Calculations on sarcopside-type Ni3P2O8 with GGA-PBEsol (remark: doubtful) yield a hole mass (harmonic mean over directions) of 1.878 m_e.

Calculations on CsBa2AsCl2 [P-6m2] with GGA-PBEsol yield a mean electron effective mass of 0.31 electron masses.

With PET-MAD-S 1.6+D3(BJ) (machine-learned potential), we obtain for LiSbS2 [P-3m1] (remark: without LO-TO splitting) a highest zone-center phonon frequency of 339 cm⁻¹.

With HSE, we obtain for a freestanding sheet of Sb2S3 (in-plane uniaxial ε = -2%, ⊥ shortest lattice translation) a calculated smallest direct gap of 1.850 eV.

Calculations on ordered WS1.5Se0.5 [P-6m2] with HSE06@PBE yield a calculated smallest direct gap of 1.671 eV.

Calculations on PtNiGeSi [Pmn21] with GGA-PBEsol yield a formation energy of -0.54 eV per atom.

With GGA-PBE, we obtain for Cr3Ru3B [Fd-3m] a volume of 12.4 Å³ per atom.

With GGA-PBE, we obtain for Cd3Mn2Te5 [R-3m] (spins alternating (10-10) planes) a density of states within about 0.4 eV of the Fermi level of 0.267 states/eV per atom and a largest spin moment on one atom of 4.346 μB.

With GGA-PBEsol, we obtain for PbLaAlO4 [I4mm] (remark: without LO-TO splitting) a highest zone-center phonon frequency of 643 cm⁻¹.

With GGA-PBE, we obtain for CuMnSb [I-4m2] (+2% uniaxial strain along [110]) a volume of 18.9 Å³ per atom.

Calculations on BiAlO3 [R3m] (under 2.5 GPa) with GGA-PBE yield a volume of 11.2 Å³ per atom.

With GGA-PBE, we obtain for Ni9Sn2Sb [I4/mmm] a formation energy of -0.16 eV per atom.

With GGA-PBE, we obtain for BaCd2P2 [P-3m1] (biaxially strained by +1% in the (11-20) plane) a lowest optical phonon at the zone centre (negative if imaginary) of 65.43 cm⁻¹.

Calculations on ordered W0.6Mo0.4C [Cm] (biaxially strained by +0.75% in the (100) plane) with GGA-PBEsol yield a volume of 10.4 Å³ per atom.

Calculations on PtNi2TeO6 [R3] (-0.8% uniaxial strain along [11-20]) with GGA-PBE yield a volume of 11.5 Å³ per atom.

Calculations on a freestanding sheet of GeSc2Te4 (isotropic in-plane strain of -2.4%) with rev-vdW-DF2 (remark: doubtful) yield a work function of 5.03 eV.

With CHGNet 0.3.0 (machine-learned potential), we obtain for SiPbN2F2 [Cmmm] (under 7.5 GPa) a volume of 11.7 Å³ per atom.

Calculations on a freestanding sheet of ordered ReS1.5Se0.5 with GGA-PBEsol yield a mean distance to the nearest neighbour of 2.402 Å, a height between the outermost atoms of 3.409 Å, a lattice constant a of 3.028 Å, a lattice constant b of 5.709 Å and a mean distance from the Re site to its 6 nearest neighbours of 2.433 Å.

With PBE+D3(BJ), we obtain for ordered AlSe0.5S0.5 [R3m] a hole mass (harmonic mean over directions) of 0.512 m_e.

With GGA-PBE, we obtain for a sheet of WMoS4 an electron affinity of 4.15 eV.

With GGA-PBEsol, we obtain for Ba2TiPbO6 [Amm2] (+3.6% equibiaxial strain in (100), other strain components zero) a mean distance to the nearest neighbour of 2.132 Å, a shortest distance from Ti to its first shell of neighbours of 1.812 Å and a longest distance from Ti to its first shell of neighbours of 1.935 Å.

Calculations on BP [Fmm2] with rev-vdW-DF2 yield a volume of 16.5 Å³ per atom. In the lab, BP (F-43m) shows a volume of 11.68 Å³/atom (diffraction).

Calculations on a freestanding sheet of W2Se3O with GGA-PBE yield a lowest optical phonon at the zone centre (negative if imaginary) of 110.4 cm⁻¹.

Calculations on Ga6Se5S [Cm] with PET-OMat-S+D3(BJ) (machine-learned potential) yield a lowest optical phonon at the zone centre (negative if imaginary) of 52.99 cm⁻¹.

With PW91, we obtain for wurtzite GaN (remark: without LO-TO splitting) a highest zone-center phonon frequency of 652 cm⁻¹. When GaN (P63mc) is measured, the highest zone-centre phonon is 692 cm⁻¹ (300 K, inelastic x-ray scattering).

With RPBE+D3, we obtain for ordered AlP0.5As0.5 [Cm] a hole mass (harmonic mean over directions) of 0.302 m_e.

With LDA, we obtain for 1T-HfS2 [P-3m1] (+2.25% shear strain between [1-100] and [11-20]) an energy relative to the unstrained cell of 2.049 meV/atom and a shear stress of 1.403 GPa.

Calculations on ordered Ge0.25Si0.75 [P-4m2] (biaxially strained by +1% in the (100) plane) with GW (G0W0 from PBE) yield a calculated band gap of 0.78 eV.

Calculations on wurtzite MgO (+2% equibiaxial strain in (10-10), other strain components zero) with GW (G0W0 from PBE) yield a calculated band gap of 5.31 eV. Experiment gives unstrained MgO (phase not stated) a band gap of 7.8 eV (bulk value, approximate).

Calculations on cubic perovskite YAlO3 with SevenNet-0 (machine-learned potential) yield a formation energy of -3.23 eV per atom. As measured, YAlO3 (perovskite, Pnma) has a formation enthalpy of -1813.4 kJ/mol, or -3.7589 eV/atom (298 K).

With WC, we obtain for CoRhAl [P3m1] a density of states within about 0.2 eV of the Fermi level of 0.874 states/eV per atom, a mean Fermi velocity of 2.956 10⁵ m/s, a spin polarisation near the Fermi level of -35.60 % and a largest spin moment on one atom of 0.973 μB.

With RPBE, we obtain for a freestanding sheet of ordered Cd0.5Mg0.5Cl2 (isotropic in-plane strain of +0.8%) an energy relative to the unstrained cell of 0.656 meV/atom and a mean in-plane stress, positive in tension of 0.296 N/m.